Calculated properties

[DFT-LDA] TiAlO3 (space group R3c): density of states within about 0.2 eV of the Fermi energy = 0.496 states/eV per atom, spin polarisation near the Fermi level = 88.28 %, highest spin magnetic moment among all atomic sites = 0.665 μB
[HSE06@PBE] Ag2PbO2 (silver plumbite) (space group #15), -3% uniaxial strain along [100]: theoretical smallest direct gap = 2.804 eV
[PET-MAD-S 1.6+D3(BJ) (machine-learned potential)] rocksalt strontium selenide: G_VRH = 31.59 GPa, VRH-averaged elastic modulus E = 77.11 GPa, single-crystal elastic constant C11 = 109.4 GPa, single-crystal elastic constant C12 = 14.26 GPa, single-crystal elastic constant C44 = 23.89 GPa, VRH Poisson's ratio = 0.220
[LAK] Nb1 O4 V1 (space group #65): density of states within about 0.2 eV of the Fermi energy = 0.359 states/eV per atom, spin polarisation near the Fermi level = 93.48 %, highest spin magnetic moment among all atomic sites = 1.735 μB
[PET-OMAD-S (machine-learned potential)] glaserite-type K3NaCr2O8, at 3 GPa (remark: without LO-TO splitting): maximum zone-center phonon frequency (no LO-TO splitting) = 987 cm^-1 [experimental value: K3NaCr2O8 (P-3m1) at ambient pressure: highest zone-centre phonon 943.5 cm⁻¹ (powder, 297 K, infrared absorption)]
[PBE+D3(BJ)] InAlSe2Te (space group Cm), +0.75% uniaxial strain along [100]: lattice parameter along the a axis = 6.878 Å, lattice constant b = 3.867 Å, unit-cell parameter c = 9.612 Å, ρ_calc = 5.551 g/cm3, mean nearest-neighbour (NN) spacing = 2.621 Å, minimum first-shell coordination distance d_min of Te = 2.815 Å
[DFT-LDA] 2H-silicon carbide (space group #186), -0.75% biaxial strain in the (0001) plane: harmonic mean of the directional hole effective masses = 0.754 m0, strain-induced change in total energy = 2.265 meV per atom, mean in-plane stress (negative in compression) = -4.807 GPa [experimental value: unstrained SiC (phase not stated): hole mass 1 m_e (mean value)]
[PET-OMat-S (machine-learned potential)] GaS (gallium(II) sulfide), sheet, -1.2% biaxial strain in its plane: lowest zone-center optical phonon frequency (negative if imaginary) = 63.86 cm^-1
[PET-MAD-S 1.6+D3(BJ) (machine-learned potential)] S (sulfur) (space group #154), -3% uniaxial strain along [1-100]: cell volume per atom = 25 Å3/atom [experimental value: unstrained S (Fddd): volume 25.52 Å³/atom (diffraction)]
[GGA-PBE] CuPt-ordered InGaAs2 (space group #160) (remark: doubtful: it includes the strain energy of another functional's geometry): total energy with respect to the P3m1 structure = -11.36 meV per atom
[GGA-PBEsol] Co6 Fe1 Mn1 (space group #225): density of states within about 0.2 eV of the Fermi energy = 1.512 states/eV per atom, spin polarisation near the Fermi level = -22.64 %, highest spin magnetic moment among all atomic sites = 2.574 μB
[DFT-LDA] Ge1 Ni8 Si7 (space group #6): density of states within about 0.4 eV of the Fermi energy = 0.282 states/eV per atom
[GGA-PBEsol] As1 Nb1 P1 Ta1 (space group #25) (remark: doubtful): density of states within about 0.2 eV of the Fermi energy = 0.106 states/eV per atom
[GGA-PBEsol] Br1 I1 Na2 O6 (space group #8) (remark: without LO-TO splitting): maximum zone-center phonon frequency (no LO-TO splitting) = 871 cm^-1
[PBE+D3(BJ)] orthorhombic silicon diphosphide (space group #55): harmonic mean of the directional hole effective masses = 0.399 m0
[GGA-PBE] Hg1 Mg1 S4 Zn2 (space group #156): me* = 0.15 m0